Simulation summary

[PBEsol+SOC] Fe₂Pt (P3̄m1, #164): density of states within about 0.2 eV of the Fermi level = 1.208 states/eV per atom, largest spin moment on one atom = 2.793 μB, largest orbital moment on one atom, in size = 0.099 μB
[r2SCAN] CsCl-type cobalt monosilicide (Pm3̄m, #221), -1% uniaxial strain along [111]: volume = 10.6 Å³ per atom
[r2SCAN] Ti₆In₂N (P4/mmm, #123): lattice constant a = 4.173 Å, lattice constant c = 8.347 Å, density = 6.065 g/cm³, mean distance to the nearest neighbour = 2.473 Å
[DD-r2SCANH] Ba₂AlTaO₆ (barium aluminum tantalate) (Fm3̄m, #225): theoretical band gap = 5.96 eV
[vdW-DF2] ScBiS3 (R3c): hole mass (harmonic mean over directions) = 0.998 m_e
[HSEsol] Sr₂Cu₂Al (R3̄m, #166), -1.2% biaxial strain in the (0001) plane: theoretical band gap = 0.00 eV
[MS2] Sr₃WO₆ (tristrontium tungstate) (C2/m, #12), -1% biaxial strain in the (010) plane: mean electron mass = 0.95 electron masses
[mBEEF] IrSiP (Pmn2₁, #31), +1.5% biaxial strain in the (010) plane: volume = 15.1 Å³ per atom
[r2SCAN] MnNi₅Ga₆ (Immm, #71), +1% biaxial strain in the (001) plane (remark: not the ground state; doubtful: it relaxed to a cell whose proportions differ from the given one's by over 8%): density of states within about 0.4 eV of the Fermi level = 0.462 states/eV per atom, spin polarisation near the Fermi level = -11.44 %, largest spin moment on one atom = 3.464 μB, energy relative to the unstrained cell = 1.676 meV/atom, mean in-plane stress, positive in tension = 2.034 GPa
[MACE-MPA-0 (machine-learned potential)] tetragonal rutile vanadium dioxide, -1.5% uniaxial strain along [110]: energy relative to the unstrained cell = 2.177 meV/atom, uniaxial stress, positive in tension = -4.549 GPa
[HSE12] Na5InF8 (R-3m): theoretical smallest direct gap = 7.332 eV
[r2SCAN] Zr₆InBi (Pm3̄, #200): Poisson's ratio (Hill average) = 0.337, longitudinal speed of sound in a polycrystal = 4.374 km/s, transverse speed of sound in a polycrystal = 2.170 km/s, elastic Debye temperature = 255.6 K
[HSE06] La₃CuHfS₇ (P6₃, #173) (remark: doubtful: it relaxed to a cell whose proportions differ from the given one's by over 8%): theoretical smallest direct gap = 3.131 eV, hole mass (harmonic mean over directions) = 1.125 m_e
[r2SCAN] BaAgCuAs2 (P4/nmm): volume = 21.5 Å³ per atom
[r2SCAN+rVV10] V₃In (P6₃/mmc, #194): volume = 15.3 Å³ per atom
[r2SCAN+D3(BJ)] SiBiSe3 (R-3): volume = 27.3 Å³ per atom
[PET-OMat-S (machine-learned potential)] Ru₄CuNi (P3m1, #156): elastic constant C44 = 91.00 GPa, Poisson's ratio (Hill average) = 0.290, longitudinal speed of sound in a polycrystal = 5.971 km/s, transverse speed of sound in a polycrystal = 3.249 km/s, elastic Debye temperature = 456.8 K
[PBEsol] BaBiBS4 (C2/m): theoretical band gap = 1.66 eV [experiment: band gap 2.34 eV (experimental value quoted from Geng et al.)]
[HSE06] NaLiGaSbS4 (P2/m): volume = 19.4 Å³ per atom
[r2SCAN] Mo₅Rh₃Ni₂ (Cm, #8), at 10 GPa: volume = 13.5 Å³ per atom
[PBEsol] CdMn₂O₄ (cadmium manganite) (Imma, #74) (remark: without LO-TO splitting): top optical phonon = 574 cm⁻¹
[PBEsol] PdTe (Fm-3m), +1.5% biaxial strain in the (001) plane, other dimensions held (remark: without LO-TO splitting): top optical phonon = 146 cm⁻¹
[PBEsol] In₃Ga₂AsSb₄ (R3m, #160), +1% biaxial strain in the (0001) plane: volume = 31.3 Å³ per atom
[HSE06] YRu (Pm3̄m, #221): energy of formation = -0.42 eV per atom
[r2SCAN-L] fcc cobalt: density of states within about 0.2 eV of the Fermi level = 1.070 states/eV per atom, mean Fermi velocity = 3.961 10⁵ m/s, spin polarisation near the Fermi level = -74.23 %, largest spin moment on one atom = 1.729 μB, energy relative to the Pm-3n structure = -72.88 meV/atom [experiment: Co (cubic close-packed (fcc), nanocrystalline, Fm-3m): ordered moment 1.8 μB (film, 21.6 nm, for Co, 300 K, SQUID magnetometry)]
[PBEsol] CaZrSeO₆ (P312, #149), -0.8% biaxial strain in the (11-20) plane: mean electron mass = 0.54 electron masses
[MACE-MPA-0 (machine-learned potential)] Sc₃As₂Se (C2/c, #15): bulk modulus = 78 GPa
[PBEsol] Cu6V2S4TeSe3 (Cm), +0.5% biaxial strain in the (001) plane (remark: doubtful): mean electron mass = 1.45 electron masses
[PBEsol] MnFe2In3 (Cmmm): density = 8.835 g/cm³, mean distance to the nearest neighbour = 2.779 Å, lattice constant a = 4.078 Å, lattice constant b = 12.21 Å, lattice constant c = 3.860 Å, mean distance from the In site to its 12 nearest neighbours = 2.831 Å
[r2SCAN] orthorhombic beryllium silicon nitride, -2.4% uniaxial strain along [010]: energy relative to the unstrained cell = 7.317 meV/atom, uniaxial stress, positive in tension = -11.58 GPa
[LDA] Pt₃PdCo₄ (P4mm, #99) (remark: without LO-TO splitting): top optical phonon = 283 cm⁻¹
[rMGGAC] C₂H₆Zn (P2₁/c, #14), at 2 GPa: theoretical smallest direct gap = 5.118 eV